Computed values

β-B2O3 in Cmc21 by PET-OMAD -> isochore slope dP/dT at 300 K computed with a machine-learned force field 4.92 MPa/K
SrPdInF in P4/nmm by DFT-r2SCAN -> ΔH_f -1.91 eV per atom
CuInF6 in P312 by DFT-r2SCAN -> theoretical band gap 2.07 eV
CrFeRbSe2 in I-4m2 by DFT-r2SCAN -> atomic volume 24.0 A^3/atom
MoN in P-6m2 by DFT-r2SCAN -> atomic volume 10.0 A^3/atom [observed: MoN (P63mc): volume 10.01 Å³/atom (diffraction)]
FeCrScB6 in Imm2 by DFT-PBE -> theoretical band gap 0.00 eV
Zn2CoLa in Cmcm by DFT-PBE -> net spin moment 0.00 μB per atom
MoLi2O4 in Pc, ISPIN = 1 by DFT-r2SCAN -> atomic volume 13.3 A^3/atom [observed: MoLi2O4 (R-3): volume 13.49 Å³/atom (150 K, diffraction)]
ThMn in P21/m by DFT-r2SCAN -> ΔH_f 0.09 eV per atom
MgCu5Al2 in P4/mmm by DFT-PBE -> net spin moment 0.00 μB per atom
A15 Mo3Os in Pm-3n by DFT-r2SCAN -> density-of-states ratio g(E_F)/⟨g(E)⟩ (average taken on the emptier side) 1.31, electronic density of states (DOS) averaged over the emptier side 0.70 per eV per atom
Al3O2 in R-3m, ISPIN = 1 by DFT-r2SCAN -> ΔH_f -2.01 eV per atom
CsAu2As in R-3m by DFT-r2SCAN -> crystallographic density D_x 6.64 g cm⁻³, energy relative to competing phases -12 meV per atom, crystal binding energy relative to isolated atoms 3.02 eV per atom
SiC in P-3m1, no spin by DFT-PBE -> crystallographic density D_x 3.08 g cm⁻³, crystal binding energy relative to isolated atoms 6.24 eV per atom [observed: SiC (moissanite (hexagonal), P63mc): density 3.2 g/cm³; SiC (phase not stated): cohesive energy 6.34 eV per atom (bulk 3D crystal)]
Mn2RuO4 in P41 by DFT-r2SCAN -> net spin moment 0.00 μB per atom
AlSe4S2Br3 in P-1 by r2SCAN+D4 -> net spin moment 0.00 μB per atom